Formula; Space group; experiment; Functional; Result
Nd2GeB2O8; Pbcn; -; r2SCAN; "electron density of states mass 0.78 m_e; effective density of conduction states at 300 K 1.7e+19 per cm³; distance to the next conduction band 0.11 eV; hole mass 7.5 m_e; hole density of states mass 9.4 m_e; effective density of valence states at 300 K 7.2e+20 per cm³"
MoS2; P-6m2; MoS2 (2H, P63/mmc): hole mass 0.8 m_e (in the basal plane, 20 K, ARPES); r2SCAN+rVV10; "electron density of states mass 3.2 m_e; effective density of conduction states at 300 K 1.4e+20 per cm³; distance to the next conduction band 0.00 eV; hole mass 0.92 m_e; hole density of states mass 0.86 m_e; effective density of valence states at 300 K 2e+19 per cm³"
HgCs3Br5; Pnma; -; r2SCAN+rVV10; "electron density of states mass 0.65 m_e; effective density of conduction states at 300 K 1.3e+19 per cm³; distance to the next conduction band 0.18 eV; hole mass 7.2 m_e; hole density of states mass 5.0 m_e; effective density of valence states at 300 K 2.8e+20 per cm³"
TbSmK2O4; P2/m; -; r2SCAN; "electron density of states mass 0.99 m_e; effective density of conduction states at 300 K 2.5e+19 per cm³; distance to the next conduction band 0.04 eV; hole mass 2.3 m_e; hole density of states mass 4.3 m_e; effective density of valence states at 300 K 2.3e+20 per cm³"
HoLa2Na3Se6; C2/m; -; r2SCAN+rVV10; "electron density of states mass 1.4 m_e; effective density of conduction states at 300 K 4e+19 per cm³; distance to the next conduction band 0.27 eV; hole mass 1.3 m_e; hole density of states mass 3.7 m_e; effective density of valence states at 300 K 1.8e+20 per cm³"
YNa2SbTe4; P2/m; -; r2SCAN+rVV10; "electron density of states mass 0.32 m_e; effective density of conduction states at 300 K 4.4e+18 per cm³; distance to the next conduction band 0.70 eV; hole mass 0.36 m_e; hole density of states mass 0.46 m_e; effective density of valence states at 300 K 7.8e+18 per cm³"
perovskite NiYbO3; P21/c; -; r2SCAN+U; "electron density of states mass 4.2 m_e; effective density of conduction states at 300 K 2.2e+20 per cm³; distance to the next conduction band of its spin 0.00 eV; distance to the conduction bottom of the other spin 1.53 eV; hole mass 1.0 m_e; hole density of states mass 1.6 m_e"
RhNa2F6; P42/mnm; -; r2SCAN; "electron density of states mass 27 m_e; effective density of conduction states at 300 K 3.5e+21 per cm³; distance to the next conduction band of its spin 0.00 eV; hole density of states mass 25 m_e; effective density of valence states at 300 K 3.1e+21 per cm³; distance to the next valence band of its spin 0.00 eV"
C2H2N4O12; P21/c; -; r2SCAN+rVV10; "electron density of states mass 7.9 m_e; effective density of conduction states at 300 K 5.6e+20 per cm³; distance to the next conduction band 0.00 eV; hole mass 5.7 m_e; hole density of states mass 4.6 m_e; effective density of valence states at 300 K 2.5e+20 per cm³"
C10H9ClCuN2O5; C2/m; -; r2SCAN+rVV10; "electron density of states mass 12 m_e; effective density of conduction states at 300 K 1e+21 per cm³; distance to the next conduction band of its spin 0.04 eV; distance to the conduction bottom of the other spin 0.06 eV; hole density of states mass 12 m_e; effective density of valence states at 300 K 1e+21 per cm³"
AlMgF5; P212121; -; r2SCAN; "electron density of states mass 0.54 m_e; effective density of conduction states at 300 K 1e+19 per cm³; distance to the next conduction band 0.92 eV; hole mass 16 m_e; hole density of states mass 14 m_e; effective density of valence states at 300 K 1.3e+21 per cm³"
VFe2Cl8; C2/m; -; r2SCAN+U+rVV10; "electron density of states mass 11 m_e; effective density of conduction states at 300 K 9e+20 per cm³; distance to the next conduction band of its spin 0.13 eV; hole mass 6.8 m_e; hole density of states mass 6.7 m_e; effective density of valence states at 300 K 4.4e+20 per cm³"